Calculated properties

Crystal & Symmetry & Functional & Volume [Å³/atom] & measured \\
\hline
BiSi$_{3}$ & Im$\bar{3}$m, no. 229 & PET-OMat-S (machine-learned potential) & 21.2 & - \\
Hf$_{2}$CN & C2/m, no. 12 & GGA-PBE & 12.2 & - \\
In$_{6}$AlGaN$_{8}$ & Pm, no. 6 & PET-MAD-S 1.6 (machine-learned potential) & 14.3 & - \\
chalcopyrite BeSnAs$_{2}$ & - & GGA-PBEsol & 21.9 & - \\
Sn4Se3S5 & Cm & MACE-MPA-0+D3(BJ) (machine-learned potential) & 23.4 & - \\
Fe$_{2}$PtNi & Pmmm, no. 47 & GGA-PBEsol & 12.1 & - \\
Ni3Sn4 & C2/m & GGA-PBEsol & 17.5 & volume = 17.86 Å³/atom (diffraction) \\
Ge$_{2}$SSe & Pmn2$_{1}$, no. 31 & rev-vdW-DF2 & 22.2 & - \\